Simulation summary

C<sub>24</sub>H<sub>18</sub>N<sub>6</sub> in P-1, #2, under 0.5 GPa pressure; r2SCAN+D3(BJ); change in volume: -3.899 %
Al<sub>2</sub>O<sub>7</sub>Si<sub>2</sub> in P2<sub>1</sub>/m, #11; DFT (r2SCAN); density: 3.281 g/cm³; mean distance to the nearest neighbour: 1.649 Å; lattice constant a: 4.645 Å; lattice constant b: 6.954 Å; lattice constant c: 7.283 Å; β of the conventional cell: 107.1 ° [experiment: Al2O7Si2 (metakaolinite): density 2.6 g/cm³ (298 K)]
MnPd7 in Cmmm; DFT-PBEsol; lattice constant a: 5.466 Å; lattice constant b: 10.94 Å; lattice constant c: 3.857 Å; density: 11.51 g/cm³; mean distance to the nearest neighbour: 2.705 Å
C<sub>10</sub>H<sub>10</sub>Cl<sub>2</sub>CdN<sub>6</sub>O<sub>2</sub> in P-1, #2, under biaxial strain of +1.2% in the (001) plane; r2SCAN+D3(BJ) (remark: doubtful); hole mass (harmonic mean over directions): 2.690 m_e
SbF3 in P63, at 4 GPa; r2SCAN+D3(BJ); volume: 14.0 Å³/atom [experiment: SbF3 (Ama2) at ambient pressure: volume 16.76 Å³/atom (diffraction)]
Mg<sub>6</sub>O<sub>2</sub>SiSn in P4/mmm, #123; DFT-PBEsol; volume: 15.5 Å³/atom
Ag<sub>2</sub>GaO<sub>4</sub> in I4<sub>1</sub>/a, #88; rMS-RPBEl (remark: doubtful: the average over energy may be far from the value at the Fermi level itself, and can even change the other way); density of states within about 0.4 eV of the Fermi level: 0.491 states/eV per atom
Al<sub>2</sub>CuIr<sub>2</sub>MnZr<sub>2</sub> in Fmm2, #42, under biaxial strain of +2.25% in the (100) plane; MS-PBEl; density of states within about 0.4 eV of the Fermi level: 0.359 states/eV per atom
Cr<sub>3</sub>Cu<sub>2</sub>NbS<sub>8</sub> in R-3m, #166; DFT (r2SCAN); density of states within about 0.4 eV of the Fermi level: 0.203 states/eV per atom; spin polarisation near the Fermi level: 19.77 %; shear modulus (Hill average): 42.21 GPa; Young's modulus (Hill average): 110.6 GPa; elastic constant C11: 159.5 GPa; elastic constant C12: 73.43 GPa
Bi<sub>3</sub>O<sub>2</sub>S<sub>3</sub> in I4/mmm, #139; r2SCAN+D3(BJ); volume: 20.5 Å³/atom [experiment: volume 20.31 Å³/atom (diffraction)]
CoFe<sub>9</sub>MnPt in I4/mmm, #139, I4/mmm configuration, 0% heteroatomic pairs; BEEF-vdW; density of states within about 0.4 eV of the Fermi level: 0.853 states/eV per atom; spin polarisation near the Fermi level: -16.93 %; largest spin moment on one atom: 2.806 μB
BrErTe in Pmmn, #59, lattice parameters set to ErSeBr values; TASK; density of states within about 0.2 eV of the Fermi level: 1.343 states/eV per atom; spin polarisation near the Fermi level: -92.49 %; largest spin moment on one atom: 2.711 μB
Br<sub>2</sub>FeI<sub>2</sub>Li in C2, #5; DFT (r2SCAN); formation energy: -1.02 eV/atom
K<sub>2</sub>NiO<sub>4</sub>Pb in P2/m, #10, FM state; GAM; magnetic moment: 0.25 μB/atom
CoMnN<sub>2</sub> in I-42d, #122; PET-OMat-S (machine-learned potential); elastic constant C11: 286.5 GPa; elastic constant C12: 222.4 GPa; elastic constant C13: 222.4 GPa; elastic constant C33: 291.0 GPa; elastic constant C44: -6.86 GPa
S<sub>2</sub>Se<sub>2</sub>SnZr in P-4, #81, under 6 GPa pressure; DFT (r2SCAN); lattice constant a: 5.293 Å; lattice constant c: 10.70 Å; density: 4.785 g/cm³; mean distance to the nearest neighbour: 2.440 Å; shortest distance from Se to its first shell of neighbours: 2.511 Å; longest distance from Se to its first shell of neighbours: 2.511 Å
Ta4Zr3W in P4/mmm; DFT (r2SCAN); formation energy: 0.16 eV/atom
InMnNi<sub>6</sub> in P4/mmm, #123; SevenNet-l3i5 (machine-learned potential); shear modulus (Hill average): 66.42 GPa; Young's modulus (Hill average): 174.2 GPa; elastic constant C11: 213.5 GPa; elastic constant C12: 118.1 GPa; elastic constant C13: 129.0 GPa; elastic constant C33: 208.2 GPa
Al<sub>3</sub>AsN<sub>2</sub> in I-4m2, #119, under biaxial strain of +1.5% in the (001) plane; PET-OMAD-S (machine-learned potential); lowest optical phonon at the zone centre (negative if imaginary): 144.7 cm⁻¹
SrSbO3 in C2/m; rSCAN; volume: 14.3 Å³/atom
GeS<sub>3</sub>Sn in P-31m, #162; hybrid DFT (HSE06) (remark: doubtful: it includes the strain energy of another functional's geometry); formation energy: -0.24 eV/atom
RbKCu4Cl4I2 in Pm, no. 6, +4.5% biaxial strain parallel to (100); PET-OMat-S (machine-learned potential); energy relative to the unstrained cell: 4.286 meV/atom; mean in-plane stress, positive in tension: 0.407 GPa
BaCaSr<sub>2</sub>Te<sub>4</sub> in P2/m, #10; WC (remark: doubtful); electron effective mass: 0.30 m_e
GeMo<sub>3</sub>Si<sub>5</sub> in C2, #5; DFT (r2SCAN); density: 6.805 g/cm³; mean distance to the nearest neighbour: 2.555 Å; lattice constant a: 4.624 Å; lattice constant b: 7.997 Å; lattice constant c: 6.611 Å; β of the conventional cell: 90.25 °
Pt<sub>2</sub>Se<sub>3</sub>Te<sub>3</sub>Ti in P31m, #157, under biaxial strain of -1.2% in the (0001) plane; r2SCAN+D3(BJ); calculated band gap: 0.40 eV
Ag<sub>3</sub>F<sub>7</sub>Hf in Cm, #8, +1.2% uniaxial deformation along [100]; DFT (r2SCAN); longest distance from Ag to its first shell of neighbours: 2.989 Å; mean transverse strain: -0.576 %
AlPt<sub>2</sub>Ti in P4/mmm, #123; DFT (r2SCAN); formation energy: -1.03 eV/atom
O<sub>6</sub>RuTi<sub>2</sub> in P312, #149, under biaxial strain of -1.5% in the (0001) plane; DFT-PBEsol; volume: 10.1 Å³/atom
PtSe<sub>4</sub>Ta in P2/m, #10, under 1 GPa pressure; rev-vdW-DF2; density of states within about 0.2 eV of the Fermi level: 0.556 states/eV per atom
Al<sub>5</sub>Cu<sub>4</sub>Ni in P4/mmm, #123; vdW-DF-C09; calculated band gap: 0.00 eV
Al<sub>2</sub>O<sub>9</sub>Sr<sub>3</sub>Ti in P-3m1, #164, +3% uniaxial deformation along [0001]; DFT (r2SCAN); calculated band gap: 0.00 eV
SSeZr in P-4m2, #115, +1% uniaxial deformation along [100]; GFN1-xTB (tight binding); calculated band gap: 0.48 eV [experiment: unstrained SSeZr (alloy, P-3m1): band gap 1.32 eV (optical absorption)]